{"formula": "Sc2InO", "sg": "#166", "xc": "MACE-MPA-0 (machine-learned potential)", "bulk modulus [GPa]": 99}
{"formula": "Gd3Al2Ge2", "sg": "#63", "xc": "PBE+U", "net magnetic moment [μB per atom]": 3.20}
{"formula": "Pb5C2Ge3", "sg": "#160", "xc": "PET-OMAD-S (machine-learned potential)", "shear modulus (Hill average) [GPa]": 17.29, "Young's modulus (Hill average) [GPa]": 46.44, "elastic constant C11 [GPa]": 70.68, "elastic constant C12 [GPa]": 36.02, "elastic constant C13 [GPa]": 35.69, "elastic constant C33 [GPa]": 90.05}
{"formula": "C10H10F4N2Zn", "sg": "#14", "xc": "HSE06+D3(BJ)", "formation energy [eV per atom]": -0.52}
{"formula": "CdH12TeO9", "sg": "#146", "case": "at 3 GPa", "xc": "mBEEF", "theoretical band gap [eV]": 4.96}
{"formula": "Nb2CoCu", "sg": "#139", "xc": "PET-OMat-S (machine-learned potential)", "remark": "without LO-TO splitting", "highest zone-center phonon frequency [cm⁻¹]": 239}
{"formula": "ScCuTe2", "sg": "#166", "xc": "PBEsol", "formation energy [eV per atom]": -0.61}
{"formula": "AuCu5Sn6", "sg": "#164", "xc": "r2SCAN", "formation energy [eV per atom]": -0.02}
{"formula": "LaMnSbO6", "sg": "#149", "case": "+2% biaxial strain in the (0001) plane", "xc": "PET-OMat-S (machine-learned potential)", "volume [Å³ per atom]": 13.8}
{"formula": "SrLaZn2Si2", "sg": "#164", "case": "+2.25% biaxial strain in the (0001) plane", "xc": "SG4", "density of states within about 0.2 eV of the Fermi level [states/eV per atom]": 0.427, "energy relative to the unstrained cell [meV/atom]": 9.950, "mean in-plane stress, positive in tension [GPa]": 3.128}
{"formula": "AuBiTe", "sg": "#15", "case": "+2.4% biaxial strain in the (001) plane", "xc": "PBEsol0", "volume [Å³ per atom]": 29.1}
{"formula": "MnGaSn", "sg": "#139", "case": "spins ferromagnetic", "xc": "PBEsol", "lattice constant a [Å]": 4.075, "lattice constant c [Å]": 12.23, "density [g/cm³]": 7.961, "mean distance to the nearest neighbour [Å]": 2.619}
{"formula": "Mn6GaSn", "sg": "#123", "xc": "HSE06", "remark": "not the ground state", "net magnetic moment [μB per atom]": 3.28}
{"formula": "Sr2SnO4", "sg": "P42/ncm", "case": "+3.6% biaxial strain in the (001) plane, other dimensions held", "experiment": "unstrained Sr2SnO4 (Cmce): optical gap = 4.6 eV (roughly, at an unstated temperature, by optical absorption)", "xc": "OFR2", "theoretical smallest direct gap [eV]": 2.503}
{"formula": "PbIrF6", "sg": "#148", "xc": "SevenNet-l3i5 (machine-learned potential)", "remark": "doubtful: it relaxed to a cell whose proportions differ from the given one's by over 8%", "lowest optical phonon at the zone centre (negative if imaginary) [cm⁻¹]": 69.26}
{"formula": "MnPt3Ni4", "sg": "P4/mmm", "xc": "LDA", "remark": "not the ground state; doubtful: the cell isn't fully relaxed", "orbital moment of the most magnetic element [μB]": 0.011, "Poisson's ratio (Hill average)": 0.221, "longitudinal speed of sound in a polycrystal [km/s]": 4.261, "transverse speed of sound in a polycrystal [km/s]": 2.549, "elastic Debye temperature [K]": 366.3}
{"formula": "Cs2KRbS6", "sg": "Cm", "xc": "MS0", "mean electron effective mass [electron masses]": 0.77}
{"formula": "Ni2Mn", "sg": "#164", "xc": "MEAM (force field)", "remark": "not the ground state; doubtful; without LO-TO splitting", "highest zone-center phonon frequency [cm⁻¹]": 299}
{"formula": "TlSnGaF6", "sg": "#143", "xc": "HSE06", "remark": "doubtful: it includes the strain energy of another functional's geometry", "formation energy [eV per atom]": -2.40}
{"formula": "In3BN2P2", "sg": "#156", "case": "at 6 GPa", "xc": "AM05", "density of states within about 0.2 eV of the Fermi level [states/eV per atom]": 0.102}
{"formula": "Ru4Zn3Sn", "sg": "#139", "xc": "SCAN+rVV10", "formation energy [eV per atom]": 0.10}
{"formula": "Pb3Cd2S5", "sg": "#139", "case": "+0.75% biaxial strain in the (100) plane", "xc": "HISS+SOC", "theoretical band gap [eV]": 0.80}
{"formula": "ordered Cu2Cd0.5Hg0.5SnSe2Te2", "sg": "#38", "xc": "vdW-DF2", "remark": "doubtful: it includes the strain energy of another functional's geometry", "formation energy [eV per atom]": -0.17}
{"formula": "AgAlS2", "sg": "#156", "case": "-0.5% uniaxial strain along [11-20]", "experiment": "unstrained AgAlS2 (chalcopyrite, I-42d): density = 3.94 g/cm³; unstrained AgAlS2 (P3m1): a = 3.5, c = 6.84 Å (diffraction)", "xc": "HSE06", "lattice constant a [Å]": 3.517, "lattice constant c [Å]": 6.859, "density [g/cm³]": 4.511, "mean distance to the nearest neighbour [Å]": 2.408, "shortest distance from S to its first shell of neighbours [Å]": 2.372, "longest distance from S to its first shell of neighbours [Å]": 2.720}